First-principles data

- GeSi (Pmma, No. 51): PET-OMAD-S (machine-learned potential) volume per atom 21.2 A^3/atom
- CdCo2Ge (Fm-3m): DFT (LDA) net magnetic moment μ 0.00 μB/atom
- lithium iodide (Fm-3m, No. 225): GW (G0W0 from PBEsol) theoretical Eg^dir 6.180 eV [experimental value: band gap 6.0 eV]
- Al2GaInN4 (P-42m, No. 111): PET-OMAD-S (machine-learned potential) stiffness matrix element C44 119.2 GPa, polycrystalline Poisson's ratio ν (Hill average) 0.285, Vickers hardness HV from an empirical formula 13.16 GPa, speed of sound (longitudinal, polycrystalline) 7.495 km/s, transverse acoustic velocity vT in polycrystalline form 4.111 km/s, θD from the mean sound velocity 598.4 K
- AuGa2 (Fm-3m), +1.5% biaxial strain in the (001) plane: PET-OMat-S (machine-learned potential) energy relative to the unstrained structure 1.576 meV per atom, mean in-plane stress σ∥ (positive = tensile) 0.573 GPa
- AuGaPAs (P3m1): DFT-PBEsol electronic density of states near the Fermi level (within about 0.2 eV) 0.497 states/eV per atom, average vF 5.905 10⁵ m/s
- bcc molybdenum, +2.25% [110]/[001] shear strain: DFT-PBEsol electron-phonon coupling constant λ 0.432, mean free path le of conduction electrons at 300 K 12.61 nm [experimental value: unstrained Mo (Im-3m): electron–phonon coupling constant 0.41 (by McMillan's formula, inverted McMillan formula from Tc and the Debye temperature)]
- CdHgTe3Zn (P3m1, No. 156), in the MgHgZnTe3 lattice: MS2 theoretical bandgap energy 0.45 eV
- B1 calcium oxide: DFT-PBEsol bulk modulus B0 116 GPa [experimental value: bulk modulus 112 GPa (298 K, isothermal)]
- C3Hf2Zr (P-3m1, No. 164): PET-MAD-S 1.6 (machine-learned potential) ΔEf -1.10 eV per atom
- BeS2SeZn2 (P3m1, No. 156), under biaxial strain of +1.5% in the (0001) plane: PBEsol+U energy relative to the unstrained structure 3.227 meV per atom, mean in-plane stress σ∥ (positive = tensile) 2.140 GPa
- zincblende zinc oxide, at p = 6 GPa: DFT-r2SCAN volume per atom 11.4 A^3/atom [experimental value: ZnO (P63mc) at ambient pressure: volume 11.80 Å³/atom (diffraction)]
- D022 titanium trialuminide: DFT-PBEsol basal-plane resistivity due to electron-phonon scattering at 300 K 9.653 uOhm cm, ρph(300 K) along c 10.46 uOhm cm, electron-phonon coupling constant λ 0.160, mean free path le of conduction electrons at 300 K 15.42 nm [experimental value: TiAl3 (I4/mmm): resistivity 20 μΩ cm (film, approximate value)]
- face-centered tetragonal indium, +1.5% biaxial strain in (110), no Poisson relaxation: PBE+D4 (remark: doubtful) energy relative to the unstrained structure 3.502 meV per atom
- AlLi2Rh (F-43m, No. 216), in the Li2AgAl lattice: DFT-PBEsol mean NN distance 2.696 Å, average nearest-neighbor distance at the 8-coordinate Rh site 2.696 Å
- rocksalt sodium fluoride, at p = 3 GPa: GW (G0W0 from PBEsol) theoretical bandgap energy 10.99 eV [experimental value: NaF (NaCl structure, Fm-3m) at ambient pressure: band gap 11.6 eV]